Calculated properties

CdZn3Se3Te (P3m1), +1.5% uniaxial strain along [11-20], other dimensions held by Stillinger-Weber (force field) (remark: without LO-TO splitting) → top optical phonon 318 cm-1
TaP (I41md), +1.6% biaxial strain in the (001) plane by vdW-DF2 (remark: without LO-TO splitting) → top optical phonon 377 cm-1; vs experiment: unstrained TaP (I41md): highest zone-centre phonon 411 cm⁻¹ (single crystal, Raman at room temperature)